crystal, space group, system, experimental value, functional, remark, result
monoclinic Al₃In₃N₅P, "Cm, #8", "neutral Al vacancy (site 2 of 3), 36-atom cell, from the pure elements", -, r2SCAN+rVV10, doubtful: it includes the strain energy of another functional's geometry, E_form 5.59 eV
hexagonal CoMnGe, "P6₃/mmc, #194", -, "ordered moment 2.4 μB (hexagonal Ni2In-type, for Mn, NMR)", GGA-PBEsol, -, electronic density of states near the Fermi level (within about 0.4 eV) 0.784 states/eV per atom; spin polarisation in the vicinity of the Fermi level -10.76 %; maximum atom-resolved spin moment 2.457 μB
trigonal Sn₈Cu₇Au, "P3̄m1, #164", "neutral Sn vacancy (site 2 of 4), 48-atom cell", -, r2SCAN+D3(BJ)-ATM+SOC, -, electronic density of states near the Fermi level (within about 0.4 eV) 0.326 states/eV per atom
triclinic MoVW₂S₂Te₅Se, "P1, #1", -, -, rev-vdW-DF2, -, volume per atom 23.1 Å³/atom
AlCu₂Ba, -, "film with its surfaces parallel to the (112̄0) planes, about 13 Å thick (on the ordered crystal's own axes), with Ca for the outermost Ba", -, GGA-PBEsol, -, mean nearest-neighbor separation 2.614 angstrom; thickness t measured between outermost atomic centres 10.57 angstrom; dNN between a substituted site and the rest of the film 2.975 angstrom
orthorhombic NiPd₅GeSi₂, "Amm2, #38", "(010) surface, 22.5 Å film", -, r2SCAN meta-GGA, -, electronic density of states near the Fermi level (within about 0.2 eV) 0.217 states/eV per atom
Sc2RuNi, P4/mmm, "(110) surface, 13.5 Å film", -, DFT-LDA, -, electronic density of states near the Fermi level (within about 0.2 eV) 0.604 states/eV per atom
orthorhombic Ir₃Ru₃Zr₂HfSc₃, "Imm2, #44", -, -, r2SCAN meta-GGA, -, volumetric mass density 11.26 g/cm^3; mean nearest-neighbor separation 2.791 angstrom; lattice parameter along the a axis 4.577 angstrom; b-axis length 13.72 angstrom; c 6.460 angstrom; mean Zr–neighbor distance (8 nearest neighbors) 2.804 angstrom
trigonal MoW₂TaP₄, "P3m1, #156", "B atom occupying a P lattice site (next to 3 Mo and 3 W), 1 in 16", -, MS-B86bl, doubtful: it includes the strain energy of another functional's geometry, substitutional energy 0.56 eV
triclinic Sc₂Te₃, "P1̄, #2", "neutral Te vacancy (site 1 of 6), 40-atom cell", -, r2SCAN+D3(BJ), "doubtful: the moment doesn't fit the electron count, so bands are partly filled on this k-mesh", total magnetization of the cell 1.784 μB; maximum atom-resolved spin moment 0.197 μB
tetragonal AgAu₁₂Pt₃, "P4/mmm, #123", -, -, r2SCAN meta-GGA, -, lattice parameter along the a axis 4.047 angstrom; c 16.62 angstrom
orthorhombic ordered Hg₀.₂Zn₀.₈S₀.₈Se₀.₂, "Imm2, #44", "(100) surface, 7.8 Å film", -, PBEsol+D3(BJ), -, VBM depth below vacuum 5.56 eV